Calculated properties

Crystal	Symmetry	Case	lab value	Method	Remark	Result
Ga2CS	P-4m2, tetragonal	-	-	HISS	-	theoretical minimum direct energy gap 3.096 eV; harmonic mean of the directional hole effective masses 0.344 m0
Mo2O3	R-3c, rhombohedral	-1% uniaxial strain along [11-20]	-	DFT (r2SCAN)	-	lattice parameter c 16.86 Å; volumetric mass density 7.618 g/cm3; avg. NN distance rNN 2.049 Å; minimum first-shell distance around O 2.049 Å; distance from oxygen to the furthest atom in its first coordination sphere 2.129 Å; average transverse strain 0.284 %
AgNCO	Cm, monoclinic	-	-	revTPSS	-	me* 1.01 m0
Ag2TcF6	P-3m1, trigonal	-	-	revTPSS	doubtful: it includes the strain energy of another functional's geometry	formation enthalpy -1.4 eV/atom
cubic CsPbBr3	-	-	volume 40.45 Å³/atom (diffraction)	DFT (LDA)	-	volume per atom 39 Å3/atom
C6F4Br2	P21/c, monoclinic	-	-	rVV10	-	formation enthalpy -0.6 eV/atom
As2TeSeBr2	P1, triclinic	-	-	r2SCAN+D3(BJ)	doubtful: it includes the strain energy of another functional's geometry	energy measured from that of the Pm ordering with an unlike-pair fraction of 46% 89.64 meV atom⁻¹
TaFe2B4	Immm, orthorhombic	-	-	PBEsol+DMFT	-	largest lasting magnetic moment of any d shell in the paramagnetic regime 0.703 μB; highest instantaneous on-site magnetic moment of the d electrons 1.823 μB; quasiparticle mass enhancement 2.009
LiC2O2	C2/m, monoclinic	-	-	hybrid DFT (HSE06)	-	formation enthalpy -1.1 eV/atom
Ca2Pd4AgSb3	P-4m2, tetragonal	-	-	PET-OMat-S (machine-learned potential)	-	volume per atom 22 Å3/atom
LiCo2IO6	R3	-	-	DFT (r2SCAN)	-	formation enthalpy -1.1 eV/atom
Sc2InS	R-3m	-	-	DFT (r2SCAN)	-	volume per atom 21 Å3/atom